We ran PBEsol on zircon-type YbPO4 and found that its volume is 11.6 Å³ per atom. Experimentally, it has a volume of 11.52 Å³/atom (diffraction).
We ran vdW-DF2 on UAs2 (P4/nmm) and found that its volume is 24.7 Å³ per atom. Measurements on it find a volume of 21.15 Å³/atom (diffraction).
When delta-CsPbI3 (Pnma) is calculated with revPBE, the volume is 53.6 Å³ per atom. When it is measured, the volume is 44.39 Å³/atom (293 K, diffraction).
When LiAlO2 (P4_12_12) is calculated with revPBE+D3, the volume is 10.3 Å³ per atom. In the lab, it shows a volume of 10.43 Å³/atom (345 K, diffraction).
When hexagonal NiS is calculated with AM05, the volume is 12.7 Å³ per atom. When NiS (P63/mmc) is measured, the volume is 13.71 Å³/atom (300 K, diffraction).
We ran PBE0 on rhombohedral SbI3 (R-3) and found that its volume is 50.4 Å³ per atom. In experiments on it, the volume is 42.20 Å³/atom (diffraction).
We ran r2SCAN+D3 on Tl4CdI6 (P4/mnc) and found that its volume is 37.1 Å³ per atom. In the lab, it shows a volume of 37.12 Å³/atom (diffraction).
We ran rev-vdW-DF2 on SeO2 (P4_2/mbc) and found that its volume is 14.8 Å³ per atom. As measured, it has a volume of 14.75 Å³/atom (286 K, diffraction).
We ran vdW-DF3-opt2 on CaIrO3 (Cmcm) and found that its volume is 11.3 Å³ per atom. In experiments on it, the volume is 11.34 Å³/atom (diffraction).
When nickelphosphide (Ni3P) is calculated with PBE+U, the volume is 11.5 Å³ per atom. Experimentally, Ni3P (I-4) has a volume of 10.98 Å³/atom (diffraction).
We ran r2SCAN+rVV10 on defect chalcopyrite CdIn2Te4 (I-4) and found that its volume is 35.3 Å³ per atom. Experiment gives it a volume of 34.10 Å³/atom (diffraction).
We ran vdW-DF-cx on CaI2 (P-3m1) and found that its volume is 39.7 Å³ per atom.